{"formula": "Ta₂ZrWC₂", "sg": "P3m1", "case": "with the lattice vectors of Ta₂NbWC₂", "xc": "rSCAN", "electronic density of states near the Fermi level (within about 0.2 eV) [states/eV per atom]": 0.214}
{"formula": "Zr₃In₂Si", "sg": "P4/mmm", "xc": "r²SCAN", "E_form [eV/atom]": -0.47}
{"formula": "PdSn₂", "sg": "Pnnm", "measured": "PdSn2 (I41/acd): volume 21.37 Å³/atom (diffraction)", "xc": "HSE06", "volume [Å³/atom]": 22.5}
{"formula": "TiNb₂CN₂", "sg": "I4mm", "xc": "TM", "volume [Å³/atom]": 10.5}
{"formula": "MgSe", "sg": "R3m", "case": "+3% uniaxial strain along [1-100], other dimensions held", "xc": "revTPSS", "energy relative to the unstrained structure [meV/atom]": 5.111, "uniaxial normal stress (compression negative) [GPa]": 2.042}
{"formula": "PbSn₂ZnSe₂S₂", "sg": "Cm", "xc": "r2SCAN+rVV10+SOC", "E_form [eV/atom]": -0.56}
{"formula": "AlGa₄Sb₂As₃", "sg": "Cm", "xc": "r²SCAN", "volume [Å³/atom]": 25.1}
{"formula": "CsScS₂", "sg": "P3̄m1", "xc": "PET-OMat-S+D3(BJ) (machine-learned potential)", "remark": "without LO-TO splitting", "maximum zone-center phonon frequency (no LO-TO splitting) [cm-1]": 325}